DFT results

According to HSE06, pyrochlore Lu2Mn2O7 has a largest atomic moment of 2.68 μB, a magnetisation of 0.60 T and a lead of parallel spins over the best other order of 6 meV per magnetic atom. As measured, it has a saturation moment per atom of 0.4727 μB (powder, 5 K, magnetization versus field).

According to r2SCANh, Cs4MnF6 (space group R-3c) (remark: the magnetic order is undecided) has a net magnetic moment of 0.5 μB per atom.

At the the study of doping limits (r2SCAN, against HSE06's band edges) level, BaZn2O3 (space group Immm) shows a n-type doping limit below the conduction-band bottom of 0.27 eV, a p-type doping limit above the valence-band top of 0.68 eV and a lower doping limit of 0.27 eV.

At the r2SCAN level, Ca2PF (space group P3m1) shows a theoretical band gap of 1.5 eV.

According to r2SCAN+rVV10, Ga4TeSe3 (space group P63mc) has a shear modulus of 19 GPa and a Young's modulus of 47 GPa.

At the r2SCAN+rVV10 level, La10Sb3Te3 (space group P-62m) shows a bulk modulus of 59 GPa.

According to r2SCAN+rVV10, Al2BiP (space group I-42d) has a surface energy of the lowest termination of (001) of 0.977 J/m².

At the the study of a defect in HSE06 (with r2SCAN's lattice and size correction) level, interstitial N in HoTa3O9 (space group P21/m) (remark: 4f levels left out) shows a defect's donor level by HSE06, below the conduction-band bottom of 2.27 eV, a defect's acceptor level by HSE06, above the valence-band top of 3.28 eV and a defect's deepest level by HSE06, from the nearer band edge of 2.46 eV.

According to r2SCAN+rVV10, Al7TaSi16O42(O2)3 (space group P1) (no spin) has a formation energy of -2.9 eV per atom.

According to LDA, Sc3Zr5N8 (space group R-3m) (compare: mixture) has a volume in LDA of 11.30 Å³ per atom and a formation energy in LDA of -2.239 eV per atom.

At the r2SCAN level, Sc2PtGe (space group P21/m) shows a shear modulus of 56 GPa and a Young's modulus of 144 GPa.

At the r2SCAN+rVV10 level, GeSb3S6 (space group Cmc21) shows a formation energy of -0.3 eV per atom.